Computed values

compound; space group; case; measured; method; remark; bulk modulus K [GPa]
TaVN2; Pmn21; -; -; PET-MAD-S 1.6 (machine-learned potential); doubtful: the cell is unstable against strain in DFT; 227
ScSb2Se2S2Br; C2/m; -; -; DFT-PBEsol; -; 33
Al2AsSb; R3m; -; -; PET-MAD-S 1.6 (machine-learned potential); -; 58
SrPtZn; P4/nmm; -; -; PET-MAD-S 1.6 (machine-learned potential); -; 56
Mg2CdHgS2Se2; Pmm2; -; -; DFT-PBEsol; -; 54
Al5P3O3; Pmm2; -; -; hybrid DFT (HSE06); -; 89
Mg6ZnO7; I4/mmm; -; -; PET-OMAD-S (machine-learned potential); -; 168
LaZn3; Pmmn; -; -; DFT-PBEsol; -; 69
Ag2Al2Se3S; C2; -; -; PET-OMAD-S (machine-learned potential); -; 44
Cu3SbTe4; P-43m; -; -; DFT-PBEsol; -; 58
Zr3Pt4Sb4; I-42m; -; -; DFT-PBEsol; -; 126
Ag2B2Te2SSe; C2; -; -; PET-OMat-S (machine-learned potential); doubtful: the cell is unstable against strain in DFT; 61
WC-type NbN; P-6m2; at 2.5 GPa; NbN (hexagonal epsilon, P63/mmc) at ambient pressure: bulk modulus 373 GPa (ceramic, 300 K, ultrasonic measurements); DFT-PBEsol; -; 349
Mg3Zn4S5Se2; R3m; -; -; DFT-PBEsol; -; 64
Au2CuSn; R3m; -; -; DFT-PBEsol; -; 110
Nb3Rh; Pm-3n; -; -; DFT-PBEsol; -; 220